At the r2SCAN0 level, chalcopyrite CuAlS2 shows an atomic volume of 18.5 Å³/atom. In the lab, CuAlS2 (I-42d) shows a volume of 18.57 Å³/atom (diffraction). At the PBEsol level, I2 Mo1 [No. 64] shows an atomic volume of 35.4 Å³/atom. Experiment gives it a volume of 34.64 Å³/atom (diffraction). According to BEEF-vdW, O3 Rh2 [No. 167] has an atomic volume of 11.1 Å³/atom. At the optB86b-vdW level, B2 C1 Ni2 Tm1 [No. 139] shows an atomic volume of 10.6 Å³/atom.